Calculated properties

## cubic nickel orthogermanate (Ni₂GeO₄) (Fd3̄m)
PBEsol+U results
computed maximum bandgap in the neighbourhood of the Fermi energy: 2.174 eV
computed energy gap between occupied and unoccupied states: 2.174 eV

## YAu2In (P63/mmc)
PBEsol results
volume per atom: 21.2 Å3/atom
experiment: YAu2In (Fm-3m): volume 20.58 Å³/atom (diffraction)

## Rb2LaBiS4 (P2/m), neutral S vacancy (next to 1 Bi and 2 La), 32-atom cell, from the pure elements
PBEsol results
E_f: 3.35 eV

## monoclinic Br9 Cs1 Hf2 (P2/c), sulfur at the bromine position (S_Br) (site 2 of 5), 1/36 substitution
r²SCAN+D3(BJ) results
remark: doubtful: it includes the strain energy of another functional's geometry
substitution energy E_sub: 2.62 eV

## trigonal Al1 B5 N6 (P3m1)
GFN1-xTB (tight binding) results
computed energy gap between occupied and unoccupied states: 0.833 eV

## monoclinic Ag1 S1 Te1 Y1 (C2/m)
r2SCAN results
volume per atom: 25.8 Å3/atom

## tetragonal Au2 Np1 Si2 (I4/mmm), neutral silicon-on-gold antisite defect (Si_Au), 25-atom simulation cell
PBEsol+D3(BJ)-ATM results
N(E) within ~0.4 eV of E_F: 1.481 states/eV per atom
DOS spin polarization near E_F: 77.21 %
total magnetic moment per cell: 20.92 μ_B
largest local spin magnetic moment μ_spin: 3.665 μ_B

## tetragonal Cu1 Hf2 Pd1 (P4/mmm), scandium at the hafnium position (Sc_Hf), 1/16 substitution
r2SCAN results
substitution energy E_sub: -0.45 eV

## trigonal C3 Hf1 Nb2 (P3̄m1)
MACE-MPA-0 (machine-learned potential) results
lowest zone-centre optic mode frequency (negative when imaginary): 119.1 cm-1

## triclinic Ge5 Si1 (P1̄)
r2SCAN results
lattice parameter along the a axis: 3.980 Å
b-axis length: 6.899 Å
lattice parameter c: 10.52 Å

## tetragonal Ge2 Y3 (P4/mbm), (101) facet, 5.5 Å thick
PBEsol results
surface energy per unit area: 1.50 J/m²

## monoclinic C4 Hf1 W3 (C2/m)
PBEsol results
remark: without LO-TO splitting
top zone-centre optical mode: 722 cm-1

## tetragonal Ag1 Co1 Cu4 (P4mm), (110) facet, 7.3 Å thick
HSE06 results
E_vac − E_F: 4.15 eV

## tetragonal Al2 Ga1 In1 N4 (I4̄2m), neutral indium-site vacancy (V_In), 40-atom simulation cell
SCAN results
total magnetic moment per cell: 3 μ_B
largest local spin magnetic moment μ_spin: 0.481 μ_B

## hexagonal Ni1 Si1 Ta1 (P6̄2m), neutral nickel-site vacancy (V_Ni), 27-atom simulation cell
r2SCAN results
N(E) within ~0.4 eV of E_F: 0.575 states/eV per atom

## monoclinic Mg5 Se1 Sr1 Te5 (Cm)
M11 results
computed bandgap energy: 6.41 eV

## orthorhombic B2 Mo1 Sc1 (Amm2)
MVS results
computed bandgap energy: 0.00 eV

## rhombohedral As2 Ba1 Na4 (R3̄m), (101̄1) facet, 12.8 Å thick
PBEsol results
ionization potential (IP): 1.53 eV

## Pt2Cu (I4/mmm), (001) surface, 16.7 Å film
r²SCAN+SOC results
N(E) within ~0.2 eV of E_F: 1.140 states/eV per atom

## hexagonal Co1 Pt2 (P6̄2m), copper at the platinum position (Cu_Pt) (12-fold site), 1/18 substitution
HSE06 results
N(E) within ~0.4 eV of E_F: 0.319 states/eV per atom
DOS spin polarization near E_F: -20.10 %
total magnetic moment per cell: 25.68 μ_B
largest local spin magnetic moment μ_spin: 2.528 μ_B

## orthorhombic C1 N1 (Pnnm), gallium at the nitrogen position (Ga_N), 1/24 substitution
r2SCAN results
substitution energy E_sub: 5.94 eV

## tetragonal Ag4 Li1 Zn4 (I4/mmm)
SevenNet-0 (machine-learned potential) results
ΔH_f: -0.12 eV per atom

## tetragonal Fe1 Nb2 Pt1 Sn2 (I4̄2d)
MACE-MPA-0 (machine-learned potential) results
isotropic shear modulus μ (Hill approximation): 65.00 GPa
E_VRH: 173.4 GPa
C11: 252.5 GPa
C12: 139.7 GPa
C13: 130.7 GPa
C33: 262.0 GPa

## monoclinic Mn2 S4 Ti1 (C2/m), (010) facet, 6.6 Å thick
r2SCAN results
largest local spin magnetic moment μ_spin: 4.422 μ_B

## hexagonal Ge2 Pd3 Si1 Ti3 (P6̄2m)
HSE06 results
computed bandgap energy: 0.00 eV

## VOF3 (P21/c), sheet, 2 layers
HISS results
electron affinity: 5.75 eV

## tetragonal As4 Be1 Sn2 Zn1 (I4̄2m), (100) facet, 8.7 Å thick
r2SCAN results
computed bandgap energy: 0.00 eV

## Ba3Au2Ge4 (C2/m), (110) surface, 8.3 Å film
optB88-vdW results
E_vac − E_F: 3.25 eV

## orthorhombic pentatantalum trisilicide (Ta₅Si₃) (Fmmm), aluminum at the silicon position (Al_Si) (10-fold site), 1/12 substitution
r²SCAN+SOC results
N(E) within ~0.4 eV of E_F: 0.311 states/eV per atom

## rhombohedral Cd3 Te7 Zn4 (R3m)
r2SCAN results
lattice parameter along the a axis: 4.448 Å
lattice parameter c: 76.88 Å

## orthorhombic Br5 Cs1 Mg1 Rb2 (Immm)
PBEsol results
remark: without LO-TO splitting
top zone-centre optical mode: 240 cm-1

## rhombohedral As1 La2 Te1 (R3̄m), (101̄0) facet, 11.4 Å thick
optB88-vdW results
remark: doubtful: it includes the strain energy of another functional's geometry
surface energy per unit area: 1.25 J/m²